According to r2SCAN, Ir2Si (space group P-62m) has an electronic DOS in a window of about ±0.2 eV centered on the Fermi energy of 0.833 states/eV per atom.

According to r2SCAN, InGaAl4N3P3 (space group Cm) (-1.5% uniaxial strain along [100]) has a strain energy of 1.913 meV/atom and a uniaxial stress (tension positive) of -2.576 GPa.

Measurements on AgGaO2 (Pna21) find a volume of 13.59 Å³/atom (293 K, diffraction). At the PBEsol level, 3R-AgGaO2 shows a mean atomic volume of 11.9 Å3/atom.

According to PBEsol, HfTi2AlB (space group P4/mmm) has an electronic DOS in a window of about ±0.2 eV centered on the Fermi energy of 0.581 states/eV per atom, a Voigt–Reuss–Hill shear modulus of 100.5 GPa, a Hill Young's modulus EH of 241.8 GPa, an elastic stiffness coefficient c11 of 312.4 GPa, an elastic stiffness coefficient c12 of 50.73 GPa and an elastic stiffness coefficient c13 of 39.14 GPa.

At the r2SCAN level, Al6Cu2FeRu3 (space group I4mm) shows an electronic DOS in a window of about ±0.4 eV centered on the Fermi energy of 0.476 states/eV per atom, a maximum zone-centre vibrational frequency of the computational cell of 395.9 cm⁻¹ and an enthalpy of mixing ΔH_mix from the P4/mmm end members Fe2CuAl3 and Ru2CuAl3 of 10.72 meV/atom.

According to rev-vdW-DF2, Hf3ZrRh2 (space group P4/mmm) has an electronic DOS in a window of about ±0.2 eV centered on the Fermi energy of 0.792 states/eV per atom.

According to B1WC, HgMgSeTe (space group Cm) has a computed Eg of 1.33 eV.

According to PET-OMAD-S (machine-learned potential), Heusler InPd2Zr has an enthalpy of formation of -0.73 eV atom⁻¹.

According to OFR2, Mn2AlPb (space group I4mm) has an enthalpy of formation of 0.18 eV atom⁻¹.

At the vdW-DF3-opt1 level, Se2Ta3 (space group I4/mmm) shows a mean atomic volume of 19.0 Å3/atom.

At the HSE06 level, CoMo3 (space group Immm) shows a lowest zone-center optical phonon frequency (negative if imaginary) of 156.4 cm⁻¹.

At the r2SCAN level, Ag4Al (space group C2/m) shows a bulk resistivity at room temperature of 5.5 μΩ-cm.

At the r2SCAN level, AsMg5P7 (space group Cm) shows a mean atomic volume of 18.6 Å3/atom.

At the r2SCANh level, Cd4S5Se3Zn4 (space group P3m1) shows a computed Eg of 1.67 eV.

According to r2SCAN, HfO4Sn (space group P-42_1m) has an enthalpy of formation of -2.79 eV atom⁻¹.

Experimentally, O4Sr2Ti (I4/mmm) has an electronic permittivity of 4.5 (powder, infrared reflectivity fit). At the r2SCAN level, K2NiF4-type O4Sr2Ti shows a lowest zone-center optical phonon frequency (negative if imaginary) of 117.5 cm⁻¹, a one-third of the trace of the high-frequency dielectric tensor of 4.549, a direction-averaged n(0) of 2.133 and a ne − no of -0.052.

According to SOGGA, Hf3NTa (space group Pm-3m) has a lowest zone-center optical phonon frequency (negative if imaginary) of 124.7 cm⁻¹.

At the WC level, Al2PdRu (space group Fm-3m) (on the lattice of Hf2RuPd) (remark: doubtful) shows a Fermi-surface average of vF of 4.218 10⁵ m/s.

According to HSE06, Cd3MgS4 (space group P-43m) (-2.4% biaxial strain in the (001) plane) has a mean atomic volume of 24.4 Å3/atom.

According to PET-OMat-S (machine-learned potential), NbVC (space group P21/m) (remark: doubtful: the cell is unstable against strain in DFT) has a bulk elastic modulus of 202 GPa.

At the PBEsol level, In2PSb (space group Pmc2_1) shows an enthalpy of formation of -0.10 eV atom⁻¹.

According to r2SCAN+D3(BJ), Hf3S3Se2Te (space group P3m1) (+2.25% biaxial strain in the (0001) plane) has a lowest zone-center optical phonon frequency (negative if imaginary) of 17.27 cm⁻¹.

According to r2SCAN, AgBiSTe (space group R3m) has a mean atomic volume of 25.8 Å3/atom.

At the SevenNet-0 (machine-learned potential) level, NbTa3W2 (space group P4/mmm) shows an elastic stiffness coefficient c44 of 34.29 GPa, a Poisson's ratio from the Hill-averaged bulk and shear moduli of 0.425, a polycrystalline longitudinal sound velocity of 4.253 km/s, a transverse elastic wave velocity in the polycrystal of 1.535 km/s and an elastic Debye temperature θD of 200.4 K.

According to WC, Cd3S4SeZn2 (space group R3m) (-1.5% uniaxial strain along [11-20]) has a computed Eg of 0.53 eV.

According to r2SCAN, CdO6Ra2Se (space group Fm-3m) (remark: doubtful: the gap is so narrow that the bands may be inverted) has an average electron effective mass of 0.15 m_0.

At the EAM (force field) level, AlNi5 (space group Cmmm) (remark: without LO-TO splitting) shows a highest Γ-point phonon frequency of 338 cm⁻¹.

At the SG4 level, AuBa2Zn (space group P3m1) shows an electronic DOS in a window of about ±0.2 eV centered on the Fermi energy of 1.067 states/eV per atom, an intraband plasma frequency ωp (isotropic average) of 2.740 eV, an intraband plasma frequency ωp (E ∥ ab) of 2.718 eV, a Drude plasma energy ħω_p along the c axis of 2.785 eV, a bulk resistivity × MFP, directional mean of 20.44 10⁻¹⁶ Ω m² and a ρλ perpendicular to the c-axis of 21.83 10⁻¹⁶ Ω m².

Experimentally, SnS2 (P-3m1) has an electron mobility of 46 cm²/(V s) (single crystal, 298 K, n-type, vapor transport, annealed 500 C in <1 atm sulfur). According to PBEsol on HSE06 bands + spin-orbit coupling, 4H-SnS2 (space group P63mc) (+1.12% shear strain between [1-100] and [0001]) has a 300 K electron mobility averaged over x, y and z of 90.19 cm2/V·s.

At the PBEsol level, hexagonal GaInO3 (-2.25% uniaxial strain along [11-20], other dimensions held) shows a strain energy of 5.308 meV/atom and a uniaxial stress (tension positive) of -6.674 GPa.

According to PBEsol, YOF (space group P4/nmm) has a lowest zone-center optical phonon frequency (negative if imaginary) of 122.6 cm⁻¹.

At the rigid-ion Morse (force field) level, MgNiO2 (space group Pmmm) shows a Voigt–Reuss–Hill shear modulus of 108.0 GPa, a Hill Young's modulus EH of 270.0 GPa, a Poisson's ratio from the Hill-averaged bulk and shear moduli of 0.250, a polycrystalline longitudinal sound velocity of 7.970 km/s, a transverse elastic wave velocity in the polycrystal of 4.600 km/s and an elastic Debye temperature θD of 721.6 K.